First-principles data

Compound	Space group	Case	Theory	Remark	Result	measured
orthorhombic AgCuAl	Fmmm	-	HSE06	-	average DOS within approximately ±0.2 eV of the Fermi level 0.255 states/eV per atom	-
rhombohedral CdAlBiTe	R3m	-	HSE06	-	m_e* 0.03 m0	-
orthorhombic CaYPtGa	Amm2	-	r2SCAN-L	-	cell volume per atom 23.5 Å³/atom	-
Si4GeSn3	Cmm2	-	r2SCAN	-	lowest zone-centre optic mode frequency (negative when imaginary) 62.20 cm^-1	-
tetragonal PdZn3	I4/mmm	-	N12	-	cell volume per atom 14.0 Å³/atom	-
monoclinic MnCoP4	P2/m	-	AM05	doubtful: it includes the strain energy of another functional's geometry	ΔE_f -0.62 eV/atom	-
Rb2AuAgSe2	C2/m	-	PET-OMAD-S (machine-learned potential)	-	cell volume per atom 35.3 Å³/atom	-
RuPSe	P21/c	-	r2SCAN	-	average P-site bond length (4 nearest neighbors) 2.396 angstrom	-
beta-cristobalite SiO2	I-42d	-	evGW@r2SCAN	-	calculated bandgap 10.14 eV	SiO2 (amorphous): band gap = 8.9 eV (approximate)
cubic TiRh7	Fm-3m	+2% equibiaxial strain in (001)	r2SCAN	-	lowest zone-centre optic mode frequency (negative when imaginary) 105.3 cm^-1	-
RbLiBr2	Immm	-	WC	-	m_e* 0.37 m0	-
Ba3InO	Pm-3m	+1% biaxial strain in the (001) plane	PBEsol	-	average DOS within approximately ±0.2 eV of the Fermi level 0.941 states/eV per atom; orientationally averaged unscreened plasma frequency 3.277 eV; intraband plasma energy for polarisation parallel to the basal plane 3.262 eV; intraband plasma frequency ω_p (E ∥ c) 3.308 eV; ⟨ρλ⟩ (orientational average) 16.28 10⁻¹⁶ Ω m²; basal-plane ρλ 16.39 10⁻¹⁶ Ω m²	-
orthorhombic In2S2BrI	Pmm2	-	r2SCAN0	-	calculated lowest direct bandgap 3.424 eV	-
rhombohedral PbSc2S4	R-3m	-	rVV10	-	cell volume per atom 23.2 Å³/atom	PbSc2S4 (Pnma): volume = 21.40 Å³/atom (diffraction)
InAl3N3P	Pm	-0.75% biaxial strain in the (001) plane	r2SCAN	-	distance from phosphorus to the furthest atom in its first coordination sphere 2.329 angstrom; strain perpendicular to the (001) plane 0.533 %	-
trigonal RbMoSeO6	P312	under uniaxial strain of +1% in the [11-20] direction	OFR2	-	calculated bandgap 0.00 eV	-